Simulation summary

Within LDA, Mg3ZnO4 (Pm-3m) (+2% biaxial strain in the (001) plane) (remark: doubtful; without LO-TO splitting) is found to have a highest optical phonon frequency at Γ of 549 cm^-1. Within PBE, Ag$_{2}$Bi (P6/mmm, no. 191) (remark: without LO-TO splitting) is found to have a highest optical phonon frequency at Γ of 120 cm^-1. InBN2 (R3m) was studied in PET-OMAD-S (machine-learned potential) (remark: without LO-TO splitting), where its highest optical phonon frequency at Γ equals 1148 cm^-1. Measurements on unstrained Al2O3 (corundum, R-3c) find a highest zone-centre phonon of 751 cm⁻¹ (ceramic, Raman backscattering). Al$_{2}$O$_{3}$ (alumina) (R3m, no. 160) (-0.75% biaxial strain in the (0001) plane) was studied in SevenNet-l3i5 (machine-learned potential) (remark: without LO-TO splitting), where its highest optical phonon frequency at Γ equals 844 cm^-1. Within LDA, PtInAl (F$\bar{4}$3m, no. 216) (remark: without LO-TO splitting) is found to have a highest optical phonon frequency at Γ of 231 cm^-1. Within PET-OMAD-S (machine-learned potential), Cd$_{3}$Mg$_{3}$S$_{4}$Se$_{2}$ (P3m1, no. 156) (remark: without LO-TO splitting) is found to have a highest optical phonon frequency at Γ of 374 cm^-1. Within PBE, spinel hafnium(IV) nitride (remark: without LO-TO splitting) is found to have a highest optical phonon frequency at Γ of 790 cm^-1. RuNi$_{3}$Si$_{2}$ (P$\bar{3}$m1, no. 164) was studied in SevenNet-0 (machine-learned potential) (remark: without LO-TO splitting), where its highest optical phonon frequency at Γ equals 367 cm^-1. Ga$_{2}$PSb (P3m1, no. 156) (on the lattice of In2PSb) was studied in MACE-MPA-0 (machine-learned potential) (remark: without LO-TO splitting), where its highest optical phonon frequency at Γ equals 269 cm^-1. Within PET-OMAD-S+D3(BJ) (machine-learned potential), HfGeSiN$_{4}$ (Pm, no. 6) (remark: without LO-TO splitting) is found to have a highest optical phonon frequency at Γ of 992 cm^-1. Within PBE, In2AlAs2Sb (P3m1) (remark: without LO-TO splitting) is found to have a highest optical phonon frequency at Γ of 328 cm^-1. SnSi$_{3}$O$_{8}$ (C2, no. 5) was studied in PBE (remark: without LO-TO splitting), where its highest optical phonon frequency at Γ equals 1156 cm^-1. Within SevenNet-0+D3(BJ) (machine-learned potential), BaMgSe$_{2}$O$_{7}$ (Ama2, no. 40) (remark: without LO-TO splitting) is found to have a highest optical phonon frequency at Γ of 820 cm^-1. Within MACE-MPA-0 (machine-learned potential), Hf$_{5}$WN$_{6}$ (P4/mmm, no. 123) (remark: without LO-TO splitting) is found to have a highest optical phonon frequency at Γ of 484 cm^-1. CoPtNi$_{2}$Si$_{4}$ (Pm, no. 6) was studied in SevenNet-0 (machine-learned potential) (remark: without LO-TO splitting), where its highest optical phonon frequency at Γ equals 389 cm^-1. Within PBE, Cs$_{2}$BrI (P4/mmm, no. 123) (-1% biaxial strain in the (001) plane) (remark: without LO-TO splitting) is found to have a highest optical phonon frequency at Γ of 74 cm^-1. Within SevenNet-0 (machine-learned potential), Sr$_{2}$TiBiO$_{6}$ (P4/mmm, no. 123) (remark: without LO-TO splitting) is found to have a highest optical phonon frequency at Γ of 719 cm^-1. HfMoN (I$\bar{4}$m2, no. 119) was studied in PET-OMAD-S (machine-learned potential) (remark: without LO-TO splitting), where its highest optical phonon frequency at Γ equals 618 cm^-1. Within PET-OMat-S (machine-learned potential), SnSb (P6/mmm) (at 6 GPa) (remark: without LO-TO splitting) is found to have a highest optical phonon frequency at Γ of 152 cm^-1. Within PBEsol, ZrCoP (F$\bar{4}$3m, no. 216) (remark: without LO-TO splitting) is found to have a highest optical phonon frequency at Γ of 303 cm^-1. Within SevenNet-l3i5 (machine-learned potential), TaNbC$_{2}$ (Pmma, no. 51) (remark: without LO-TO splitting) is found to have a highest optical phonon frequency at Γ of 737 cm^-1. Within PBE, GeSnO$_{4}$ (P$\bar{4}$m2, no. 115) (on the lattice of HfSnO4) (remark: without LO-TO splitting) is found to have a highest optical phonon frequency at Γ of 662 cm^-1. NiAs-type PtSb (P6$_{3}$/mmc, no. 194) (-2% biaxial strain in the (11-20) plane) was studied in PET-OMAD-S (machine-learned potential) (remark: without LO-TO splitting), where its highest optical phonon frequency at Γ equals 206 cm^-1. Within PBEsol, GeSnO$_{3}$ (Amm2, no. 38) (remark: without LO-TO splitting) is found to have a highest optical phonon frequency at Γ of 707 cm^-1.